crystal	symmetry	system	theory	volume per atom [Å³ per atom]	measured
SnMoSe4	P-6m2	-	rev-vdW-DF2	23	-
KP2	Fd-3m	-	TPSS	21	-
InAl7N8	Cm	under uniaxial strain of +1.6% in the [100] direction	PET-OMat-S (machine-learned potential)	11	-
Ca6O4SeS	P-3m1	-	SevenNet-0 (machine-learned potential)	17	-
CdMnTe2	Cm	-	DFT (PBEsol)	32	-
Ta3C2Si	P-3m1	-	DFT (LDA)	13	-
Ti3SiSe8	C2/m	-	DFT (LDA)	21	-
CaSrTi2O6	Fm-3m	-	DFT (PBEsol)	12	-
Co7Ge4	P-6m2	+1% equibiaxial strain in (0001)	SevenNet-0 (machine-learned potential)	13	-
wurtzite BP	-	-	PET-OMAD-S (machine-learned potential)	12	BP (F-43m): volume = 11.77 Å³/atom (diffraction)
SrYCoO4	Cmmm	Amm2 order with 67% unlike pairs	PET-OMat-S (machine-learned potential)	12	-
zinc-blende AlN	-	-	DFT (r2SCAN)	10	AlN (P63mc): volume = 10.43 Å³/atom (diffraction)